Computed values

compound, symmetry, case, theory, remark, result, experiment
Co2Fe3, C2/m, -1.2% biaxial strain in the (001) plane, r²SCAN, -, lowest zone-center optical phonon frequency (negative if imaginary) 176.6 cm-1, -
MgSc2SiN4, I-42m, on the lattice of MgGa2SiN4, r2SCAN+D3(BJ)-ATM, -, lowest zone-center optical phonon frequency (negative if imaginary) 248.9 cm-1; average high-frequency dielectric constant 5.369; n∞ (orientational average) 2.317; birefringence Δn (ne − no) 0.049, -
CsAgSe, P63/mmc, -, GGA-PBEsol, -, lowest zone-center optical phonon frequency (negative if imaginary) 40.48 cm-1, -
AcRhH6, R-3m, -, sX-LDA, -, lowest zone-center optical phonon frequency (negative if imaginary) 87.77 cm-1, -
Hf3TiP4, P3m1, at 2.5 GPa, r²SCAN, -, lowest zone-center optical phonon frequency (negative if imaginary) 90.07 cm-1, -
Nb2VRh, P4/mmm, +3% biaxial strain in the (001) plane, r²SCAN, -, lowest zone-center optical phonon frequency (negative if imaginary) 109.1 cm-1, -
Co2HfSi2, I4/mmm, "+2% biaxial strain in the (110) plane, other dimensions held", HISS, -, lowest zone-center optical phonon frequency (negative if imaginary) 126.5 cm-1, -
PtAu, R-3m, -, GGA-PBEsol, -, lowest zone-center optical phonon frequency (negative if imaginary) 68.81 cm-1, -
Y2Rh, R-3m, on the lattice of La2Rh, HSE, doubtful: it relaxed to a cell whose proportions differ from the given one's by over 8%, lowest zone-center optical phonon frequency (negative if imaginary) 109.0 cm-1, -
ZrRhNiCu, Pmmm, +1.5% uniaxial strain along [001], r²SCAN, -, lowest zone-center optical phonon frequency (negative if imaginary) 149.4 cm-1, -
alpha-FeSi2, -, -2% uniaxial strain along [001], HSEsol, -, lowest zone-center optical phonon frequency (negative if imaginary) 237.3 cm-1, -
AgZn2GaS4, I-42m, -, PET-OMat-S (machine-learned potential), -, "lowest zone-center optical phonon frequency (negative if imaginary) 54.45 cm-1; κl,avg (300 K) 4.409 W/(m K); phonon thermal conductivity perpendicular to the c-axis at room temperature 4.497 W/(m K); c-axis component of the lattice thermal conductivity tensor at room temperature 4.234 W/(m K); average lattice thermal conductivity of the isotopically pure crystal at room temperature 4.459 W/(m K)", -
L10 NiPt, P4/mmm, -, HSE, -, lowest zone-center optical phonon frequency (negative if imaginary) 163.2 cm-1, -
Ba2YAg5S6, C2/m, "+1% biaxial strain in the (010) plane, other dimensions held", GGA-PBEsol, -, lowest zone-center optical phonon frequency (negative if imaginary) 35.75 cm-1; average high-frequency dielectric constant 7.651; n∞ (orientational average) 2.766, -
BaAgZnIn, R3m, -, GGA-PBEsol, -, lowest zone-center optical phonon frequency (negative if imaginary) 62.22 cm-1, -
Ti5In, P4/mmm, -, GGA-PBEsol, -, lowest zone-center optical phonon frequency (negative if imaginary) 99.93 cm-1, -
BaTiPb2O6, P4mm, -, BLYP, -, lowest zone-center optical phonon frequency (negative if imaginary) -69.30 cm-1, -
Al2O3, Cmc2_1, -, r²SCAN, -, "lowest zone-center optical phonon frequency (negative if imaginary) 166.4 cm-1; κl,avg (300 K) 33.31 W/(m K); average lattice thermal conductivity of the isotopically pure crystal at room temperature 33.37 W/(m K)", Al2O3 (R-3c): thermal conductivity 30 W/(m K) (300 K)
In4AlP4Sb, Imm2, -, r²SCAN, -, lowest zone-center optical phonon frequency (negative if imaginary) 39.21 cm-1, -
YVO4, I4_1/amd, -, HISS+SOC, -, lowest zone-center optical phonon frequency (negative if imaginary) 107.5 cm-1, -
Hg2Zn2SeTe3, P-4m2, -, BEEF-vdW, -, lowest zone-center optical phonon frequency (negative if imaginary) 12.05 cm-1, -
TiRuIrAl, F-43m, -, r²SCAN, -, lowest zone-center optical phonon frequency (negative if imaginary) 217.8 cm-1, -
Ag2ZnSiS4, Pc, -, GGA-PBEsol, -, lowest zone-center optical phonon frequency (negative if imaginary) 36.45 cm-1, -
RbKS5, Cm, on the lattice of RbKSe5, r²SCAN, -, lowest zone-center optical phonon frequency (negative if imaginary) 35.83 cm-1; average high-frequency dielectric constant 3.722; n∞ (orientational average) 1.929, -